| formula | symmetry | case | functional | remark | result | lab value |
|---|---|---|---|---|---|---|
| Ga$_2$SeS | - | Ga$_\text{Se}^{0}$ center in a sheet, 36-atom cell | DFT-PBE | - | maximum local spin moment 0.121 μ_B | - |
| α-TiBr$_3$ | - | - | DFT (LDA) | - | maximum local spin moment 0.740 μ_B | - |
| MgZnO2 | P3m1 | - | DFT-PBEsol | - | a-axis length 3.267 angstrom; lattice parameter c 5.131 angstrom; crystallographic density D$_x$ 4.260 g/cm³; average nearest-neighbor distance 1.973 angstrom; average nearest-neighbor distance around Mg (CN = 4) 1.971 angstrom | - |
| wurtzite AlAs | #186 | (11$\bar{2}$0) surface plane, 8.0 Å film | HSE06@PBE | - | computed bandgap energy 2.35 eV | bulk AlAs (cubic, F-43m): band gap 2.16 eV (indirect) |
| NbZr$_3$HfN$_5$ | #44 | - | DFT-PBEsol | - | E$_f$ -1.81 eV/atom | - |
| SnSi$_3$ | #12 | - | PET-MAD-S 1.6 (machine-learned potential) | - | volume 23.3 Å3/atom | - |
| LiInSe2 | Pna21 | - | HSE06@PBE | - | computed bandgap energy 2.51 eV | band gap 2.86 eV (orthorhombic, direct) |
| SiO$_2$ | #5 | V$_\text{O}^{0}$ center (site 4 of 5), 24-atom cell | HSE06@PBE | - | computed max. energy gap near E$_F$ 6.271 eV; computed electronic gap between occupied and empty levels 6.271 eV | undoped SiO2 (phase not stated): band gap 9.0 eV (indirect) |
| Ni$_2$Fe | #139 | (001) surface plane, 21.2 Å film | DFT-PBE | - | magnetic moment per atom 1.30 μB/atom | - |
| zinc blende ZnS | - | Cu$_\text{i}^{0}$ center, 32-atom cell, Zn-rich | DFT (LDA) | - | defect formation enthalpy ΔH$_f$ 3.12 eV | - |
| Pt3SSe5 | P31m | sheet, 3 layers | hybrid DFT (HSE06) | - | computed minimum direct energy gap 0.319 eV | - |
| monoclinic InSe | #12 | sheet, 2 layers | PBE0@PBE | - | electron affinity 3.34 eV | InSe (layered, R3m): electron affinity 4.45 eV (few layers) |
| AlGaNAs | #156 | (11$\bar{2}$0) surface plane, 7.2 Å film | DFT-PBEsol | - | electron affinity 4.61 eV | - |
| Si$_2$SnGe | #123 | (110) surface plane, 13.6 Å film | DFT (r2SCAN) | doubtful | density of states within about 0.2 eV of the Fermi energy 0.517 states/eV per atom | - |
| Al$_2$Ga$_3$AsSb$_4$ | #8 | - | SevenNet-0 (machine-learned potential) | without LO-TO splitting | highest-frequency Γ mode without LO–TO splitting 294 1/cm | - |
| ScMgB$_4$ | #47 | In$_\text{Mg}$ center, 1 in 4 | PET-OMat-S (machine-learned potential) | - | substitution energy 1.90 eV | - |
| Au$_2$Mn | #139 | (001) surface plane, 4.3 Å film | DFT-PBEsol | - | surface energy per unit area 1.44 J/m2 | - |
| In$_2$CdO$_4$ | #141 | N$_\text{O}$ center, 1 in 16 | PBEsol+D3 | - | M$_{tot}$ per cell 1 μ_B; maximum local spin moment 0.592 μ_B | - |
| W$_2$Nb | #69 | (100) surface plane, 8.0 Å film | DFT-PBE | - | computed bandgap energy 0.00 eV | - |
| AuIrMn$_2$ | #123 | (110) surface plane, 5.9 Å film | DFT-PBEsol | not the ground state | surface energy per unit area 2.08 J/m2 | - |
| CaLi2 | I4/mmm | (100) surface, 17.1 Å film | MACE-MPA-0 (machine-learned potential) | - | surface energy per unit area 0.44 J/m2 | - |
| rock salt EuO | - | (110) surface plane, 8.8 Å film | DFT-PBEsol | - | surface energy per unit area 1.25 J/m2 | - |
| GaCu$_2$Sr | #166 | Cd$_\text{Ga}$ center, 25% Cd | DFT-PBEsol | - | density of states within about 0.4 eV of the Fermi energy 0.470 states/eV per atom | - |
| NiSi$_2$ | #225 | (111) surface plane, 6.2 Å film | DFT-PBE | - | surface energy per unit area 1.07 J/m2 | - |